Computed values

rhombohedral O12V6W (R-3)
functional: r²SCAN
net spin moment: 0.0 Bohr magnetons per atom

Al5B3 (P21/m), no spin
functional: r²SCAN
volume per atom: 13 Å^3/atom

tetragonal Al4FeMn (P4/mmm)
functional: r2SCAN+DMFT at 600 K with a fixed double counting, paramagnetic
paramagnetic DMFT band gap: 0.0 eV
largest DMFT instantaneous on-site magnetic moment (z component): 2.16 μ_B
long-time local moment from DMFT: 1.18 μ_B

orthorhombic GeMg3P4Rb2 (C222)
functional: derived from AFQMC on cohesion (with the RPA's size correction)
electron correlation contribution to the cohesive energy: 1.40 eV atom⁻¹

AlSi2Bi (Pmm2)
functional: r2SCAN+rVV10
ρ_calc: 5.53 g/cc
E_hull (compound itself excluded from the hull): 73 meV atom⁻¹
cohesive energy Ec: 3.91 eV atom⁻¹
DOS at EF: 0.25 per eV per atom

triclinic MgMo2Se6W (P1)
functional: r2SCAN+rVV10
ρ_calc: 6.87 g/cc
E_hull (compound itself excluded from the hull): 176 meV atom⁻¹
cohesive energy Ec: 4.51 eV atom⁻¹

RhAu3Sb2 (Pbam)
functional: r2SCAN+rVV10
net spin moment: 0.0 Bohr magnetons per atom

trigonal CrMnTe3Zn (P3m1)
functional: r2SCAN+rVV10
ρ_calc: 6.02 g/cc
E_hull (compound itself excluded from the hull): 49 meV atom⁻¹
cohesive energy Ec: 3.19 eV atom⁻¹
DOS at EF: 0.19 per eV per atom

monoclinic Cu3MoO3 (C2/m), spin-paired calculation
functional: r²SCAN
volume per atom: 13 Å^3/atom

CuZr2MoN4 (C2)
functional: r²SCAN
volume per atom: 12 Å^3/atom

tetragonal CuNaO (I4/mmm)
functional: HSE06
theoretical E_gap: 2.7 eV

LiSbS2 (P-3m1)
functional: r2SCAN+rVV10
net spin moment: 0.0 Bohr magnetons per atom

trigonal AgFe2Ge (P3)
functional: r²SCAN
ρ_calc: 8.48 g/cc
E_hull (compound itself excluded from the hull): 36 meV atom⁻¹
cohesive energy Ec: 4.03 eV atom⁻¹
DOS at EF: 0.37 per eV per atom

monoclinic Co3CuNi3 (P2/m)
functional: r²SCAN
remark: the magnetic order is undecided
site magnetic moment (max.): 2.04 μ_B
saturation magnetisation μ_0M_s: 1.22 T
magnitude of the spin polarisation of the Fermi-level density of states: 54 %
lowest energy among non-FM spin configurations, referenced to FM: 0.0 meV per magnetic atom

monoclinic GaMg3N3 (P2/m)
functional: r²SCAN
modulus of rigidity: 80 GPa
Young's modulus: 201 GPa

rhombohedral InTe3V (R-3m)
functional: HSE06+D3
net spin moment: 0.0 Bohr magnetons per atom

Zn2GaMoN4 (Pmn21)
functional: r²SCAN
site magnetic moment (max.): 0.45 μ_B
saturation magnetisation μ_0M_s: 0.00 T
lowest energy among non-FM spin configurations, referenced to FM: -1 meV per magnetic atom

orthorhombic Ag3O4PdY (Pnma)
functional: r²SCAN
volume per atom: 15 Å^3/atom

orthorhombic AgHg2InTe4 (Pmn2_1)
functional: r2SCAN+rVV10
theoretical Eg^dir: 0.13 eV

monoclinic Cu3IrO5 (P2/m)
functional: r²SCAN
site magnetic moment (max.): 0.57 μ_B
saturation magnetisation μ_0M_s: 0.00 T
magnitude of the spin polarisation of the Fermi-level density of states: 0.00 %
lowest energy among non-FM spin configurations, referenced to FM: -53 meV per magnetic atom

alpha-dibismuth tritelluride
functional: optB86b-vdW
volume per atom: 35 Å^3/atom
experiment: volume = 33.87 Å³/atom (diffraction)

rocksalt-derived Mg2N3Nb (C2/m)
functional: DD-r2SCANH with spin-orbit coupling
bandgap difference (lowest direct − fundamental, DD-r2SCANH): 0.41 eV

tetragonal Sc4Se5 (I4/mmm)
functional: r2SCAN+rVV10
net spin moment: 0.0 Bohr magnetons per atom

rhombohedral Mg2O6OsTl (R-3)
functional: HSE06
volume per atom: 11 Å^3/atom